Calculated properties

## As4 O1 S3 (P1), -1.5% biaxial strain in the (001) plane
rVV10 results
remark: without LO-TO splitting
highest zone-center phonon: 483 cm-1

## LaBiO2Se (P21/m)
MACE-MPA-0 (machine-learned potential) results
formation energy: -2.1 eV/atom

## CaMg2NSb (P4/mmm)
DFT-PBEsol results
lowest optical phonon at the zone centre (negative if imaginary): 79.23 cm⁻¹
onset of strong absorption (10 per μm): 1.162 eV
reflectance at 589 nm: 37.84 %
refractive index at 589 nm: 3.985
extinction coefficient at 589 nm: 0.890
refractive index at 193 nm: 1.271

## Ca2AlAsO6 (Fm-3m), on the lattice of Sr2AlAsO6
DD-r²SCANH results
calculated smallest direct gap: 4.610 eV

## ferroelectric LiNbO3
QSGW results
calculated band gap: 6.2 eV
lab value: band gap 4.2 eV (trigonal, single crystal)

## Ta5V (P4/mmm)
MS2 results
calculated band gap: 0.0 eV

## Ge1 Na2 Pb1 Se1 Te3 (Cm)
DFT-r2SCAN results
formation energy: -0.6 eV/atom

## Ga2 In1 N4 Sc1 (C2/m)
DFT-r2SCAN results
remark: without LO-TO splitting
highest zone-center phonon: 628 cm-1

## Sc2N (P-3m1)
DFT-r2SCAN results
density: 3.551 g/cm³
mean distance to the nearest neighbour: 2.226 Å
lattice constant a: 3.226 Å
lattice constant c: 5.392 Å
mean distance from the Sc site to its 3 nearest neighbours: 2.226 Å

## Au2 Ba1 Mg2 (I4/mmm)
PET-MAD-S 1.6 (machine-learned potential) results
bulk modulus: 49 GPa

## CdZn2SSe2 (I-4m2)
DFT-HSE06 results
volume: 24 Å³/atom

## LaNiO3 (Imma), +2.25% shear strain between [010] and [001]
DFT-PBEsol results
lowest optical phonon at the zone centre (negative if imaginary): 82.72 cm⁻¹

## Hf1 In1 (P2_1/m), on the lattice of NbIn
DFT-PBEsol results
resistivity at 300 K: 39 μΩ cm

## Nb1 Rh3 (Pm-3m)
MACE-MPA-0 (machine-learned potential) results
remark: without LO-TO splitting
highest zone-center phonon: 191 cm-1

## Br1 Cl1 Ge1 (C2/m), at 4 GPa
rVV10 results
volume: 25 Å³/atom

## Au1 Mg1 Y2 (P4/mmm)
OFR2 results
volume: 24 Å³/atom

## trigonal Li2ZrF6
M05-2X results
calculated smallest direct gap: 13.27 eV

## Ba2 O1 Rb1 Sb1 (P4/mmm)
MACE-MPA-0+D3(BJ) (machine-learned potential) results
bulk modulus: 40 GPa

## Ga4 Sc1 Zr1 (F-43m)
DFT (LDA) results
formation energy: -0.6 eV/atom

## ScGaN2 (R3m)
DFT-r2SCAN results
density: 4.595 g/cm³
mean distance to the nearest neighbour: 1.996 Å
lattice constant a: 3.307 Å
lattice constant c: 32.67 Å
mean distance from the Ga site to its 4 nearest neighbours: 1.991 Å

## Al4 Cu1 Rh3 (P4/mmm)
DFT-HSE06 results
formation energy: -1.1 eV/atom

## Cl6 Cs1 La1 Na2 (R3)
PET-OMAD-S (machine-learned potential) results
shear modulus (Hill average): 6.71 GPa
Young's modulus (Hill average): 17.54 GPa
elastic constant C11: 24.02 GPa
elastic constant C12: 10.98 GPa
elastic constant C13: 10.81 GPa
elastic constant C33: 23.29 GPa

## Cd1 Pt1 Sc1 (I4mm), on the lattice of ScPtAu
TM results
density of states within about 0.2 eV of the Fermi level: 0.308 states/eV per atom
mean Fermi velocity: 5.432 10⁵ m/s

## ZrAu6Al (P4/mmm)
EAM (force field) results
remark: doubtful: it relaxed to a cell whose proportions differ from the given one's by over 8%
shear modulus (Hill average): 18.50 GPa
Young's modulus (Hill average): 52.90 GPa
elastic constant C11: 134.2 GPa
elastic constant C12: 118.1 GPa
elastic constant C13: 120.9 GPa
elastic constant C33: 141.2 GPa

## Rb2LuInI6 (Fm-3m)
DFT (LDA) results
mean electronic relative permittivity: 4.195
long-wavelength refractive index (mean over directions): 2.048
birefringence (extraordinary less ordinary index): 0.000

## Cd3 Sn1 Te4 (I-42m)
AM05 results
calculated smallest direct gap: 1.468 eV

## Mo1 Nb1 Ni1 Ru1 (P-1)
DFT-r2SCAN results
density of states within about 0.4 eV of the Fermi level: 0.758 states/eV per atom

## F4 Rb2 V1 (I4/mmm), -1% biaxial strain in the (001) plane
r²SCAN+D3(BJ) results
largest spin moment on one atom: 2.384 μB
energy relative to the unstrained cell: 1.427 meV/atom
mean in-plane stress, positive in tension: -1.391 GPa

## S1 Zr1 (P4/nmm), -1.6% biaxial strain in the (110) plane
optB88-vdW results
volume: 18 Å³/atom
lab value: unstrained S1 Zr1 (P4/nmm): volume 19.88 Å³/atom (diffraction)

## chalcopyrite LiInSe2
DFT-r2SCAN results
density: 4.410 g/cm³
mean distance to the nearest neighbour: 2.566 Å
lattice constant a: 5.992 Å
lattice constant c: 11.73 Å
mean distance from the In site to its 4 nearest neighbours: 2.599 Å
lab value: a = 5.807, c = 11.81 Å (powder); LiInSe2 (orthorhombic, Pna21): density 4.47 g/cm³

## Na1 Rh1 S2 (P-3m1), +2% uniaxial strain along [11-20]
DFT-PBEsol results
energy relative to the unstrained cell: 2.719 meV/atom
uniaxial stress, positive in tension: 2.510 GPa

## In2 S1 Se2 (Imm2)
mBJ results
remark: doubtful
hole mass (harmonic mean over directions): 1.625 m_e